NiSi2 [Fm-3m], +3.6% uniaxial strain along [001] by GFN1-xTB (tight binding) → average volume per atom 15.0 Å³ per atom; vs experiment: unstrained NiSi2 (Fm-3m): volume 13.17 Å³/atom (diffraction)
RuTi₂TaSi₄ [Pmmm] by DFT-PBE → DOS near E_F (about ±0.2 eV) 0.650 states/eV per atom
In₃NSb₂ [P3m1] by DFT-PBE → DOS near E_F (about ±0.2 eV) 0.246 states/eV per atom
SrLi₂ [Fd3̄m] by DFT-PBEsol → bulk modulus 13 GPa
SnZrPb₂O₆ [P4mm] by HSE06@PBE → computed minimum direct energy gap 3.910 eV
Sc2AlGaO6 [R3] by MACE-MPA-0 (machine-learned potential) → average volume per atom 10.5 Å³ per atom
B7N6Sb [I-4m2] by SevenNet-l3i5 (machine-learned potential) (remark: without LO-TO splitting) → ω_max(Γ) 1116 cm⁻¹
FeIrMn2 [Fm-3m], -0.5% uniaxial strain along [001] by DFT-PBE → average volume per atom 12.7 Å³ per atom
beta-indium monoselenide, pressurized to 1.5 GPa by PBE+D3(BJ) (remark: without LO-TO splitting) → ω_max(Γ) 233 cm⁻¹; vs experiment: InSe (P63/mmc) at ambient pressure: highest zone-centre phonon 227 cm⁻¹ (micro-Raman at room temperature)
HfNbNO3 [P21], -1% biaxial strain in the (001) plane by DFT-PBEsol → hole conductivity effective mass (directional harmonic mean) 1.572 m0, E(ε) − E(0) 3.435 meV atom⁻¹, direction-averaged in-plane stress σ_ip (positive for tension) -4.766 GPa
ordered Ta₀.₅Nb₀.₅Co₂ [P6̄m2], under biaxial strain of +2.4% in the (0001) plane by DFT-PBE → DOS near E_F (about ±0.4 eV) 1.426 states/eV per atom, spin polarization ratio near the Fermi energy -9.51 %, max. atomic spin moment m_s 0.994 Bohr magnetons
CdTe₅ [Pmna], uniaxial strain ε = -0.5% along [010] by PBEsol+D3(BJ) → DOS near E_F (about ±0.4 eV) 0.510 states/eV per atom
ordered Hf₀.₅Zr₀.₅NbN₂ [P2/m], under biaxial strain of +1.6% in the (001) plane by DFT-PBEsol → DOS near E_F (about ±0.2 eV) 0.354 states/eV per atom, E(ε) − E(0) 7.786 meV atom⁻¹, direction-averaged in-plane stress σ_ip (positive for tension) 7.363 GPa
Si₅C₃Ge₂ [I4̄m2], uniaxial strain ε = +2.4% along [001] by DFT-PBEsol → a-axis lattice constant 3.279 angstrom, cell parameter along the c axis 25.76 angstrom, mass per unit volume 3.857 g/cm³, average nearest-neighbor distance ⟨d_NN⟩ 2.015 angstrom, shortest C–neighbor distance in the first coordination shell 1.925 angstrom, maximum first-shell bond length around carbon 1.949 angstrom
NbTa₂K₃O₉ [P4/mmm] by DFT-PBEsol (remark: without LO-TO splitting) → ω_max(Γ) 827 cm⁻¹
ordered Cd₀.₅Mg₀.₅SnO₂ [P4mm] by rev-vdW-DF2 → average volume per atom 17.1 Å³ per atom